{"formula": "SbBr₃", "sg": "R-3c", "xc": "r2SCAN+rVV10, calibrated", "isomer shift of ¹²¹Sb [mm/s]": -9.28}
{"formula": "Zn3TeO6", "sg": "R3", "xc": "DFT-HSE06", "magnetic moment [μB per atom]": 0.0}
{"formula": "intermetallic SrAu₂", "sg": "Imma", "measured": "volume = 24.15 Å³/atom (diffraction)", "xc": "DFT-r2SCAN", "volume [Å³ per atom]": 25}
{"formula": "NaBiSn₂Te₄ (sodium bismuth tin telluride)", "sg": "P2/m", "xc": "r2SCAN+rVV10", "formation energy [eV per atom]": -0.4}
{"formula": "EuOsB₄ (europium osmium boride)", "sg": "Cmmm", "xc": "DFT (LDA)", "depth of absorption at 30.4 nm by TDDFT [nm]": 23.6, "depth of absorption at 58.4 nm by TDDFT [nm]": 8.6, "reflectance at 30.4 nm by TDDFT [%]": 1.91, "reflectance at 58.4 nm by TDDFT [%]": 14.7}
{"formula": "Na₂HfSe₃ (sodium hafnium selenide)", "sg": "C2/m", "xc": "r2SCAN+rVV10", "static dielectric constant": 16}
{"formula": "intermetallic YAu₆", "sg": "R-3", "case": "spin polarization neglected", "xc": "DFT-r2SCAN", "volume [Å³ per atom]": 19}
{"formula": "Cs₂LiFeCl₆ (cesium lithium iron chloride)", "sg": "Fm-3m", "xc": "DFT (LDA)", "depth of absorption at 30.4 nm by TDDFT [nm]": 131.5, "depth of absorption at 58.4 nm by TDDFT [nm]": 9.0, "reflectance at 30.4 nm by TDDFT [%]": 0.42, "reflectance at 58.4 nm by TDDFT [%]": 14.5, "depth of absorption at 30.4 nm over that at 58.4 nm": 14.6}
{"formula": "Hg₃SiSe₂F₆", "sg": "P-3m1", "xc": "r2SCAN+D4", "volume [Å³ per atom]": 18}
{"formula": "Li₂BAsO₄", "sg": "Cc", "xc": "DFT-r2SCAN", "volume [Å³ per atom]": 14}
{"formula": "Li₃(NH₂)₂Br", "sg": "Immm", "xc": "the Bethe-Salpeter equation (on r2SCAN's bands)", "binding energy of the lowest singlet exciton by the Bethe-Salpeter equation [eV]": 1.137, "height of the first bright exciton above the lowest singlet [meV]": 0.000, "total oscillator strength of the first bright exciton [per nm³]": 1.98, "best-polarised oscillator strength of the first bright exciton [per nm³]": 5.9, "height of the lowest singlet exciton above the lowest triplet [meV]": 268.8}
{"formula": "CaThCoH₅ (calcium thorium cobalt hydride)", "sg": "I4mm", "xc": "DFT-r2SCAN", "magnetic moment [μB per atom]": 0.0}